Calculated properties

Compound & Space group & System & Functional & Remark & Result & measured \\
\hline
ScB$_4$N$_5$ & I$\bar{4}$ & - & r²SCAN & - & lowest zone-center optical phonon frequency (negative if imaginary) 297.0 1/cm & - \\
alpha-PbO2-type tin(IV) oxide & - & (100) biaxial strain, ε$_∥$ = -4.5%, ε$_⊥$ = 0 & HSE & - & computed E$_g$ 4.03 eV & SnO2 (Pbcn): band gap 3.74 eV (film, optical transmission) \\
Sn$_2$Si$_4$C$_3$Ge$_3$ & Pmm2 & (010) biaxial strain, ε = +2% & r²SCAN & - & V/N 17.8 Å³/atom & - \\
In4Al3Sb7 & R3m & R3m order with 14% unlike pairs & DFT-LDA & doubtful: it includes the strain energy of another functional's geometry & energy per atom referenced to the R3m-ordered phase with 29% unlike pairs 0.923 meV atom⁻¹ & - \\
vanadium trichloride & - & 2D slab, in the unit cell of TiCl$_3$ & GGA-PBEsol & - & maximum local spin moment 1.774 Bohr magnetons & - \\
α-yttrium & - & - & GGA-PBEsol & - & V/N 31.3 Å³/atom & volume 33.79 Å³/atom (diffraction) \\
KOsOCl4 & C2/m & +1.6% uniaxial strain along [010] & rev-vdW-DF2 & - & V/N 22.2 Å³/atom & - \\
palladium platinum germanide Pd$_3$Pt$_3$Ge$_8$ & Pm & ordered Pm structure with 75% unlike-atom pairs & TM & - & electronic density of states near the Fermi level (within about 0.4 eV) 0.358 states/eV per atom & - \\
Hf$_3$SiC & Cmcm & (001) biaxial strain, ε = -0.8% & PET-OMAD-S (machine-learned potential) & - & V/N 15.9 Å³/atom & - \\
intermetallic FeSn$_4$ & P4/mcc & - & DFT-LDA & - & computed E$_g$ 0.00 eV & - \\
Zr$_3$GeO$_8$ & I$\bar{4}$2m & - & GGA-PBEsol & - & computed minimum direct energy gap 4.188 eV & - \\
lanthanum copper germanide La$_3$Cu$_2$Ge$_4$ & C2/m & - & r²SCAN & - & lattice parameter a 11.36 Å; b 4.247 Å; lattice constant c 8.475 Å; ρ$_{calc}$ 6.866 g/cm3; average nearest-neighbor distance 2.647 Å; interaxial angle β in the conventional cell 99.24 degrees & - \\
intermetallic Co$_5$Al$_6$ & Immm & - & GGA-PBEsol & - & V/N 12.1 Å³/atom & - \\
C$_{14}$H$_4$Cl$_6$N$_4$ & P$\bar{1}$ & - & HSE06+D3(BJ) & doubtful & electron band mass 4.56 m0 & - \\
Zr6RuC & P-1 & - & GGA-PBEsol & without LO-TO splitting & highest Γ-point phonon frequency 634 1/cm & - \\
intermetallic Rh$_4$Co$_6$NiRu & P$\bar{1}$ & - & r²SCAN & - & electronic density of states near the Fermi level (within about 0.4 eV) 1.016 states/eV per atom; degree of spin polarisation around E$_F$ -42.07 %; maximum local spin moment 2.105 Bohr magnetons & - \\